DFT results

* Si₃H in P3̄m1, #164, +1% (0001) biaxial strain: rev-vdW-DF2 volume 18 Å³/atom
* Al₂PAs in R3m, #160: DFT-PBE lattice constant a 3.971 Å, lattice constant c 19.46 Å, density 2.995 g/cm³, mean distance to the nearest neighbour 2.410 Å, shortest distance from P to its first shell of neighbours 2.386 Å, longest distance from P to its first shell of neighbours 2.414 Å
* WTa₇ in P2/m, #10: EAM (force field) (remark: without LO-TO splitting) highest zone-center phonon 177 cm-1
* L12 YPt3 in Pm-3m: SevenNet-0 (machine-learned potential) volume 18 Å³/atom [experiment: volume = 16.93 Å³/atom (diffraction)]
* Ta₃WO₈ in Immm, #71, pressure: 20 GPa: DFT-PBEsol volume 11 Å³/atom
* brannerite-type ZnV₂O₆ in C2/m, #12, pressure: 6 GPa: DFT-r2SCAN longest distance from O to its first shell of neighbours 1.830 Å, change in volume -5.255 %
* 2H-CuInO₂: PET-MAD-S 1.6+D3(BJ) (machine-learned potential) lowest optical phonon at the zone centre (negative if imaginary) 34.28 cm⁻¹
* Ti₆GaBSb in P6̄, #174, uniaxial [0001] strain of +1%: WC computed band gap 0.0 eV
* CSi₁₃ in R3, #146: DFT (LDA) electron effective mass 0.26 m_e
* Hf₂Zr₃O₁₀ in R3̄m, #166: SevenNet-l3i5 (machine-learned potential) elastic constant C44 146.5 GPa, Poisson's ratio (Hill average) 0.318, longitudinal speed of sound in a polycrystal 6.874 km/s, transverse speed of sound in a polycrystal 3.553 km/s, elastic Debye temperature 529.5 K
* Cd₂SSe in P4/mmm, #123, uniaxial [001] strain of +1.6%: PBEsol+SOC lowest optical phonon at the zone centre (negative if imaginary) 36.91 cm⁻¹
* Sc₄InN₅ in R3̄m, #166, uniaxial [112̄0] strain of +1.5%: DFT-r2SCAN hole mass (harmonic mean over directions) 0.410 m_e, energy relative to the unstrained cell 2.721 meV/atom, uniaxial stress, positive in tension 5.295 GPa